{"formula": "monoclinic GeSi3C3Sn", "sg": "No. 6", "case": "+1.5% [001] uniaxial strain", "xc": "r2SCAN", "V/N [Å³/atom]": 14}
{"formula": "hexagonal tungsten phosphide (WP)", "sg": "No. 187", "xc": "PET-OMat-S (machine-learned potential)", "V/N [Å³/atom]": 15, "experimental value": "WP (Pnma): volume = 14.39 Å³/atom (diffraction)"}
{"formula": "rhombohedral BaZrPCl", "sg": "No. 160", "xc": "PW91", "V/N [Å³/atom]": 26}
{"formula": "TiMo2ReS8", "sg": "Imm2", "case": "+0.5% uniaxial strain along [100]", "xc": "PBE+D3(BJ)", "V/N [Å³/atom]": 17}
{"formula": "lonsdaleite (carbon)", "case": "biaxially strained by -4.5% in the (10-10) plane", "xc": "PBE", "V/N [Å³/atom]": 5, "experimental value": "unstrained C (P63/mmc): volume = 5.66 Å³/atom (diffraction)"}
{"formula": "GaP", "sg": "R-3m", "case": "-2.4% biaxial strain in the (10-10) plane", "xc": "GFN1-xTB (tight binding)", "V/N [Å³/atom]": 23, "experimental value": "unstrained GaP (F-43m): volume = 20.24 Å³/atom (diffraction)"}
{"formula": "orthorhombic ordered Zr0.25Ti0.75O2", "sg": "No. 21", "xc": "PBE", "V/N [Å³/atom]": 12}
{"formula": "monoclinic Ni3In2Bi2", "sg": "No. 12", "case": "biaxially strained by +3% in the (100) plane", "xc": "PBEsol", "V/N [Å³/atom]": 19}
{"formula": "orthorhombic CsGe3P3", "sg": "No. 26", "xc": "SevenNet-l3i5 (machine-learned potential)", "remark": "doubtful: it relaxed to a cell whose proportions differ from the given one's by over 8%", "V/N [Å³/atom]": 27}
{"formula": "monoclinic Ga3AlN2P2", "sg": "No. 8", "case": "-1.6% [010] uniaxial strain", "xc": "PBEsol", "V/N [Å³/atom]": 15}
{"formula": "Zn3SSe2", "sg": "I-4m2", "xc": "MACE-MPA-0 (machine-learned potential)", "V/N [Å³/atom]": 23}
{"formula": "Ge5CSi10", "sg": "P1", "xc": "PBEsol", "V/N [Å³/atom]": 19}
{"formula": "tetragonal Ta6Mn4Al5", "sg": "No. 136", "xc": "PBE", "V/N [Å³/atom]": 16}
{"formula": "HfSiC2", "sg": "Pmm2", "xc": "PET-OMAD-S (machine-learned potential)", "V/N [Å³/atom]": 12}
{"formula": "rhombohedral SrAl2SnO6", "sg": "No. 155", "xc": "PBE", "V/N [Å³/atom]": 11}
{"formula": "wurtzite zinc selenide", "xc": "r2SCAN+D3(BJ)", "V/N [Å³/atom]": 22, "experimental value": "volume = 22.39 Å³/atom (diffraction)"}
{"formula": "orthorhombic HfZrNbN3", "sg": "No. 44", "case": "biaxially strained by +2.25% in the (100) plane", "xc": "SevenNet-0 (machine-learned potential)", "V/N [Å³/atom]": 12}
{"formula": "rhombohedral TiSiC2", "sg": "No. 160", "xc": "PET-OMAD-S (machine-learned potential)", "V/N [Å³/atom]": 12}
{"formula": "rock-salt RbBr", "sg": "Fm-3m", "case": "-3% uniaxial strain along [001]", "xc": "r2SCAN+D3(BJ)", "V/N [Å³/atom]": 39, "experimental value": "unstrained RbBr (Fm-3m): volume = 40.65 Å³/atom (diffraction)"}
{"formula": "orthorhombic CdSSe4", "sg": "No. 31", "case": "+1.6% [100] uniaxial strain", "xc": "r2SCAN+D3(BJ)", "V/N [Å³/atom]": 32}
{"formula": "Ba3HfSn2O9", "sg": "P4/mmm", "case": "-0.5% uniaxial strain along [110]", "xc": "PBEsol", "V/N [Å³/atom]": 14}
{"formula": "tetragonal tantalum", "sg": "No. 136", "case": "biaxially strained by +1% in the (001) plane", "xc": "SevenNet-0 (machine-learned potential)", "V/N [Å³/atom]": 19, "experimental value": "unstrained Ta (P-421m): volume = 18.44 Å³/atom (295 K, diffraction)"}
{"formula": "tetragonal MnFe3", "sg": "No. 123", "case": "biaxially strained by +1% in the (110) plane", "xc": "MEAM (force field)", "V/N [Å³/atom]": 12}
{"formula": "beta-lithium aluminide", "xc": "r2SCAN", "V/N [Å³/atom]": 16}